crystal & space group & system & method & remark & result & lab value \\
\hline
rhombohedral AgAl & #166 & - & PBEsol & - & unit cell dimension a 2.915 Å; unit-cell parameter c 26.57 Å; volumetric mass density 6.872 g/cm^3; mean NN distance 2.718 Å & a = 2.975, c = 26.884 Å (diffraction) \\
CsAu3Te2 & P-3m1 & - & SCAN & - & effective mass of electrons 0.29 m0 & - \\
zinc-blende AlP & #216 & - & revPBE+D3(BJ) & - & volume 20.0 Å³ per atom & - \\
rhombohedral GeC & #166 & +2.4% uniaxial strain along [0001] & PBEsol & - & bulk modulus K 146 GPa & - \\
trigonal CaMg$_{2}$As$_{2}$ & #164 & on the lattice of CaMg2Sb2 & WC & - & hole effective mass (harmonic mean over directions) 0.176 m0 & - \\
zinc-blende AlAs & - & - & revPBE & - & calculated lowest direct band-gap energy E$_{dir}$ 1.733 eV & smallest direct gap = 3.03 eV (zincblende, 300 K, excitonic gap, photoluminescence) \\
antifluorite Li2Se & Fm-3m & -1% biaxial strain in the (111) plane & PBE+D3(BJ) & - & E$_{strain}$ 0.995 meV per atom; average of the two in-plane principal stresses (tension taken as positive) -0.961 GPa & - \\
antifluorite Rb$_{2}$Se & - & +2.4% biaxial strain in the (001) plane, other dimensions held & PBEsol & - & effective mass of electrons 0.31 m0 & - \\
rhombohedral ScRh & #166 & - & PET-OMAD-S (machine-learned potential) & - & bulk modulus K 139 GPa & - \\
C15 HfZn$_{2}$ & - & - & r²SCAN & - & density of states within about 0.2 eV of the Fermi energy 1.051 states/eV per atom & - \\
tetragonal ordered Mg$_{0.5}$Zn$_{0.5}$O & #115 & +1.6% biaxial strain in the (100) plane & PBEsol & - & calculated lowest direct band-gap energy E$_{dir}$ 1.790 eV & Mg0.5Zn0.5O (alloy, P63mc): band gap = 4.5 eV (film) \\
trigonal TiSiC$_{2}$ & #156 & +2.25% uniaxial strain along [11-20] & PBEsol & - & effective mass of electrons 0.26 m0 & - \\
rhombohedral TaGeC$_{2}$ & #160 & - & r²SCAN & - & volume 13.2 Å³ per atom & - \\
hexagonal LiTaO$_{3}$ & #182 & - & PBEsol & - & calculated VBM–CBM gap 3.26 eV & LiTaO3 (R3c): optical gap = 4.64 eV (single crystal, optical absorption) \\
NaZnSb & P4/nmm & -2% biaxial strain in the (001) plane & PBEsol & - & calculated VBM–CBM gap 0.00 eV & - \\
antifluorite Na$_{2}$Te & - & - & HSE06@PBE & - & calculated VBM–CBM gap 2.84 eV & - \\
rhombohedral NaTaN$_{2}$ & #166 & - & PBEsol & doubtful & hole effective mass (harmonic mean over directions) 0.338 m0 & - \\
orthorhombic FeAs$_{2}$ & #58 & -1.5% uniaxial strain along [100] & PBEsol & doubtful: the gap is so narrow that the bands may be inverted & effective mass of electrons 1.58 m0 & - \\
rhombohedral Zr$_{2}$ScB$_{6}$ & #166 & - & PBEsol & - & volumetric mass density 5.389 g/cm^3; mean NN distance 2.046 Å; unit cell dimension a 5.451 Å; unit-cell parameter c 10.50 Å; mean nearest-neighbour (NN) distance of zirconium for a coordination number of 12 2.523 Å; mean nearest-neighbour (NN) distance of scandium for a coordination number of 12 2.521 Å & - \\
tetragonal CaNi$_{2}$Si$_{2}$ & #139 & - & LDA & - & density of states within about 0.2 eV of the Fermi energy 0.556 states/eV per atom & - \\
fluorite-type GeO$_{2}$ & - & - & PBE & - & volume 9.4 Å³ per atom & GeO2 (P42/mnm): volume = 9.26 Å³/atom (diffraction) \\
moncheite (PtTe$_{2}$) & - & - & PET-OMAD-S (machine-learned potential) & without LO-TO splitting & highest-frequency Γ mode without LO–TO splitting 172 cm⁻¹ & - \\
zinc-blende CdSe & - & - & r²SCAN & - & total energy per atom referenced to the wurtzite (B4) structure 0.07 meV per atom & - \\
wurtzite AlN & #186 & -1.5% uniaxial strain along [1-100] & PBEsol & - & lowest ω$_{opt}$(Γ) (< 0 if imaginary) 230.8 cm⁻¹; mean κ$_{lat}$ (T = 300 K) 321.0 W m⁻¹ K⁻¹; κ$_{L}$ perpendicular to c at 300 K 334.1 W m⁻¹ K⁻¹; lattice thermal conductivity parallel to c (300 K) 294.6 W m⁻¹ K⁻¹; average lattice thermal conductivity of the isotopically pure crystal at 300 K 321.4 W m⁻¹ K⁻¹ & unstrained AlN (2H, P63mc): thermal conductivity = 2.85 W/(cm K); unstrained AlN (P63mc): thermal conductivity = 285 W/(m K) (295 K), thermal conductivity = 180 W/(m K) (ceramic, sintered) \\
hcp Zn & P63/mmc & - & rSCAN & doubtful & average electron speed at the Fermi level 14.30 10⁵ m/s & - \\
B1 LaSb & - & - & PBEsol & doubtful & resistivity ρ at 300 K 37.5 micro-ohm cm & - \\
trigonal Al$_{2}$BAs$_{3}$ & #156 & - & GW (G0W0 from PBE) & - & calculated lowest direct band-gap energy E$_{dir}$ 1.047 eV & - \\
cubic Lu$_{3}$TiH$_{8}$ & #221 & - & PET-OMAD-S (machine-learned potential) & - & volume 9.2 Å³ per atom & - \\
trigonal HfTaCN & #156 & - & AM05 & - & calculated VBM–CBM gap 0.00 eV & - \\
BeZnS2 & P3m1 & - & PBEsol & - & effective mass of electrons 0.50 m0 & - \\
B2 RuSi & - & - & PBEsol & - & volume 12.3 Å³ per atom & - \\
zinc-blende Sn$_{0.5}$Ge$_{0.5}$ & - & +3% biaxial strain in the (001) plane & PET-OMAD-S (machine-learned potential) & - & volume 29.3 Å³ per atom & - \\